First-principles data

r2SCAN+U predicts that CaZnV2O6 [P-1] has a formation energy of -2.50 eV/atom.

r2SCAN predicts that Ti₂CuGa [P4/mmm] has a mean Bader basin volume (Ti) of 11.6 Å³, a mean Bader basin volume (Cu) of 17.4 Å³ and a mean Bader basin volume (Ga) of 19.2 Å³.

r2SCAN gives CoRhIO₆ [P-31c] a mean electron effective mass of 0.78 m_e.

r2SCAN gives Zr₅Pd₃ [Pmmm] a states at the Fermi level per eV per atom of its element (Zr 4d) of 0.89 and a states at the Fermi level per eV per atom of its element (Pd 4d) of 0.28.

r2SCAN gives YAu3Al3 [P21/m] a volume of 18.7 Å³/atom.

r2SCAN gives NbIrB3 [Cmcm] a resistivity times mean free path along worst axis of 27.8 ×10⁻¹⁶ Ω m².

r2SCAN+U gives AgCoF₅ [C2/c] a distance to the next valence band of its spin of 0.42 eV.

r2SCAN gives ZrMnNiAl₅ [I4mm] a magnetisation of 0.31 T and a spin polarisation at Fermi level of -66 %.

r2SCAN predicts that Zr₆ZnIn₅ [Cmmm] has an interband ε2 (0.5 eV) of 38, an interband ε2 (0.75 eV) of 26, an interband ε2 (1 eV) of 21, an interband ε2 (1.25 eV) of 18, an interband ε2 (1.5 eV) of 17 and an interband ε2 (2 eV) of 16.

r2SCAN+rVV10 gives NaLiPaBr6 [P-31c] an electrons per atom (filled shells, Pa 6d) of 2.2, an electrons per atom (filled shells, Pa 5f) of 1.8, a band centre from the valence band top (filled shells, Pa 5f) of -1.29 eV, an electrons per atom (filled shells, Br 4p) of 5.4 and a band centre from the valence band top (filled shells, Br 4p) of -3.40 eV.

r2SCAN gives Sc5ZrNi6 [Cmmm] a bulk modulus of 120 GPa.

r2SCAN predicts that CsLa(SO₄)₂ [P2₁/c] has a formation energy of -2.30 eV/atom.

r2SCAN predicts that BaPd₂In₃ [Cmcm] has an electrons per atom (filled shells, In 5p) of 2.3 and a band centre from the Fermi level (filled shells, In 5p) of -2.74 eV.

r2SCAN+U+rVV10 shifted to the HSE06 gap predicts that FeRe2O8 [C2/m] has a refractive index at 589 nm (at 37° from c) of 2.17, a refractive index at 589 nm (at 35° from a) of 2.25 and a refractive index at 589 nm (along b) of 2.42.

r2SCAN gives Mg₄Pd₃Au₂ [C2/m] an interband ε2 (3 eV) of 8.0 and an interband ε2 (5 eV) of 4.1.

r2SCAN+rVV10 predicts that Ba₈AgAs₅ [I-4] has an elastic constant (C16) of -2.4 GPa.

r2SCAN+U gives FeV(PO₄)₂ [P2₁/m] a volume of 11.6 Å³/atom.

r2SCAN predicts that ZrTi₂ZnC [P4/mmm] (remark: metallic, and in good metals electrons carry most of the heat) has a bulk over shear modulus of 1.42, a longitudinal sound speed of 7.17 km/s, a transverse sound speed of 4.32 km/s, a mean sound speed of 4.77 km/s, a Debye temperature of 568 K and a minimum lattice thermal conductivity of 1.4 W/(m K).

Experiment gives BaSe2 (C2/c) a volume of 33.10 Å³/atom (diffraction). r2SCAN+rVV10 predicts that BaSe₂ [C2/m] has a volume of 31.7 Å³/atom.

r2SCAN gives ordered CaPd₂Ge₀.₅Si₁.₅ [P-4m2] a reflectance (450 nm) of 54 %, a reflectance (550 nm) of 69 %, a reflectance (633 nm) of 73 % and a reflectance (650 nm) of 75 %.

r2SCAN predicts that Sc₄Ru₃Ag [P4/mmm] has a colour CIELAB (L*) of 75, a colour CIELAB (a*) of 4, a colour CIELAB (b*) of 9 and a colour CIELAB (C*) of 9.

r2SCAN gives Ca₂RhPd₃Ge₄ [P-4m2] a mean Bader basin volume (Ca) of 13.6 Å³, a mean Bader basin volume (Rh) of 20.3 Å³, a mean Bader basin volume (Pd) of 21.2 Å³ and a mean Bader basin volume (Ge) of 18.1 Å³.

r2SCAN+U predicts that Tl₃PuBr₆ [P2₁/c] has a volume of 37.2 Å³/atom.

r2SCAN predicts that AgTiVO₅ [C2/c] has a field gradient Vzz (V) of 1.29 ×10²¹ V/m², a field gradient's asymmetry (V) of 0.20, a quadrupole coupling size (V) of 1.62 MHz and a highest NQR line (V) of 0.345 MHz.

r2SCAN+rVV10 gives C₂H₈Co₃O₁₀S₂ [P2₁/c] a mean field temperature of 138 K, a Curie Weiss temperature of -102 K, a magnon bandwidth of 33 meV and a fastest magnon speed of 4.6 km/s.

r2SCAN gives Ba2Pd2Ag [C2/c] a states at the Fermi level per eV per atom of its element (Ba 5d) of 0.46, a states at the Fermi level per eV per atom of its element (Pd 4d) of 0.11 and a states at the Fermi level per eV per atom of its element (Ag 4d) of 0.031.

r2SCAN predicts that ordered Zr₀.₅Ti₂.₅Ru₂ [P4/mmm] has a states at the Fermi level of 0.41 per eV per atom.

r2SCAN gives ScNiRuSn [F-43m] an elastic constant (C11) of 227 GPa, an elastic constant (C12) of 121 GPa and an elastic constant (C44) of 85.8 GPa.

r2SCAN+rVV10 gives CsRbCdI₄ [P2₁/m] an energy above hull of 5 meV/atom, a cohesive energy of 2.57 eV/atom, a density of 4.31 g/cm³ and a formation energy with spin-orbit coupling of -1.308 eV/atom.

r2SCAN predicts that the 193Ir Mössbauer spectrum of AuIr₅S₈ [F-43m] has a mean isomer shift against Ir metal of -0.55 mm/s.

r2SCAN gives PdAu₅Zn₂ [Pbam] a field gradient Vzz (Pd) of -4.28 ×10²¹ V/m², a field gradient's asymmetry (Pd) of 0.01, a quadrupole coupling size (Pd) of 68.4 MHz, a highest NQR line (Pd) of 20.5 MHz, a field gradient Vzz (Zn) of -0.33 ×10²¹ V/m² and a field gradient's asymmetry (Zn) of 0.40.

r2SCAN+rVV10 shifted to the HSE06 gap predicts that Sr₅As₂OSe [Cmc2₁] has a calculated onset above band gap of 0.11 eV, an onset of direct absorption at 10 per μm of 2.61 eV, a direct absorption at 589 nm of 5.2 per μm and an efficiency of an ideal solar cell 0.5 μm thick by direct absorption of 26.1 %.